Computed values

| Formula | Symmetry | Method | Result | observed |
|---|---|---|---|---|
| orthorhombic zinc germanium nitride | - | GW (G0W0@r2SCAN) | calculated direct gap Eg^dir 3.45 eV; renormalisation factor Z at the valence-band maximum 0.78; Z_CBM 0.82; calculated band gap including spin-orbit coupling 3.45 eV; calculated Eg^dir (with SOC) 3.45 eV | band gap 3.4 eV (beta-NaFeO2-type orthorhombic, powder, UV-vis diffuse reflectance), band gap 3.2 eV (powder, diffuse reflectance at room temperature) |
| trigonal lithium thallium hafnium fluoride LiTlHfF6 | P-31c | hybrid DFT (HSE06) | calculated direct gap Eg^dir 6.86 eV; calculated band gap including spin-orbit coupling 6.43 eV; calculated Eg^dir (with SOC) 6.57 eV | - |